First-principles data

Cu2PbO2 (C2/c) was studied in GGA-PBE, where its calculated direct gap Eg,dir equals 0.833 eV. When it is measured, the band gap is 1.7 eV (powder, optical measurement).

Within PBEsol0, Sr2ZrTiO6 (Fm-3m) (+3% uniaxial strain along [111]) is found to have a calculated energy band gap of 4.58 eV.

Within GGA-PBE, SiSn (No. 164) (remark: doubtful) is found to have a mean carrier speed at the Fermi energy of 4.190 10⁵ m/s.

Within GGA-PBE, Hf5MoCN5 (P3m1) (at 8 GPa) is found to have a V/N of 11.3 Å^3/atom.

Sn3SiC4 (No. 215) (P-42m order) was studied in MACE-MPA-0 (machine-learned potential), where its configurational energy (P-43m ordering taken as zero) equals -0.001 meV/atom.

TiZrPb2O6 (No. 160) was studied in r²SCAN (remark: doubtful: it includes the strain energy of another functional's geometry), where its relative energy vs. the Pmm2 polymorph equals -2.58 meV/atom.

Within r²SCAN, IrSi (No. 221) (at 1.5 GPa) is found to have an electronic density of states near the Fermi level (within about 0.2 eV) of 1.094 states/eV per atom and a mean carrier speed at the Fermi energy of 3.579 10⁵ m/s.

Mn2Ti Laves phase was studied in GGA-PBE, where its a equals 4.729 angstrom, its c-axis lattice parameter equals 7.808 angstrom, its theoretical density equals 6.928 g/cm³, its average distance from each atom to its closest neighbor equals 2.469 angstrom, its smallest first-neighbour distance of titanium equals 2.774 angstrom and its largest Ti–ligand distance in the first coordination shell equals 2.920 angstrom. In the lab, it shows a = 4.826, c = 7.924 Å (MgZn2 type (C14)).

Within GFN1-xTB (tight binding), Sn3Ge2 (No. 166) is found to have a V/N of 18.8 Å^3/atom.

Within LDA, InGaP2 (No. 156) is found to have a calculated direct gap Eg,dir of 0.628 eV. Experiment gives Ga0.5In0.5P (alloy, F-43m) a band gap of 1.9 eV (298 K, direct, random alloy (disordered Ga/In)).

Within HSE, Ge3Si (P3m1) (-1.5% uniaxial strain along [0001]) is found to have a calculated energy band gap of 0.50 eV.

SnHfLaNaO6 (No. 82) (+1.6% uniaxial strain along [110]) was studied in MS2, where its me* equals 0.59 m0.

Na2CO3 (P63/mmc) (+1.5% biaxial strain in the (0001) plane) was studied in GGA-PBE, where its E_strain equals 1.888 meV/atom and its average in-plane normal stress (+ tensile, − compressive) equals 1.706 GPa.

Cd2SSe (No. 9) was studied in PBE+D3(BJ), where its V/N equals 27.3 Å^3/atom.

Al2YLaO6 (No. 155) was studied in GGA-PBE, where its a equals 5.356 angstrom, its c-axis lattice parameter equals 12.99 angstrom, its theoretical density equals 5.832 g/cm³ and its average distance from each atom to its closest neighbor equals 2.001 angstrom.

CdZn2S3 (P3m1) was studied in LDA, where its theoretical density equals 4.614 g/cm³, its average distance from each atom to its closest neighbor equals 2.325 angstrom, its a equals 3.844 angstrom, its c-axis lattice parameter equals 9.543 angstrom and its mean distance between the sulfur site and the 4 closest atoms equals 2.368 angstrom.